Computed values

[SOGGA] NiPt4 (C2/m, no. 12): spin polarization P close to the Fermi level = -18.80 %, largest single-site spin moment (m_max) = 0.751 μ_B
[BLYP+D3] ordered Na0.25Li0.75N3 (C2/m, no. 12): calculated energy band gap = 3.82 eV
[r2SCAN] CuBa2O3 (Immm, no. 71), chlorine on the oxygen site (next to 1 Cu), 1 in 15: mean density of states in a window of roughly ±0.4 eV centred on EF = 0.170 states/eV per atom
[HSE06] palladium tetrafluoride, two-dimensional crystal: CBM depth below vacuum = 9.90 eV
[SevenNet-0 (machine-learned potential)] InV4C2Sb (P-6m2, no. 187), zirconium on the vanadium site (site 2 of 2), 1 in 16: substitution energy = -0.47 eV
[LDA] ordered Cs0.5Rb0.5TlI2 (P2/m, no. 10): calculated max. energy gap near EF = 2.732 eV, calculated electronic gap between occupied and empty levels = 2.732 eV
[HSE06] AgAu3Cu2Sn2 (Pm), neutral Sn vacancy (8-fold site), 32-atom cell, from the pure elements (remark: doubtful: it includes the strain energy of another functional's geometry): energy of formation = 0.69 eV
[HSE06] Zn4CuIr3 (I4/mmm, no. 139), (100) surface, 6.3 Å film (remark: doubtful): workfunction = 4.87 eV
[PBEsol] Al7Ag2Y3 (C2/m, no. 12), cadmium on the aluminum site (6-fold site), 1 in 21: substitution energy = 0.53 eV
[HSE06] InRh2Ba (R-3m, no. 166), (10-10) surface, 4.0 Å film (remark: doubtful): workfunction = 3.05 eV
[DD-r2SCANH] tetragonal TiSnO3: calculated max. energy gap near EF = 2.574 eV, calculated electronic gap between occupied and empty levels = 2.574 eV; vs measured: TiSnO3 (R-3): band gap = 1.82 eV (powder, diffuse reflectance)
[PET-MAD-S 1.6+D3(BJ) (machine-learned potential)] ordered Ba1.5Sr1.5TaN3 (Pm, no. 6): θD^el = 228.2 K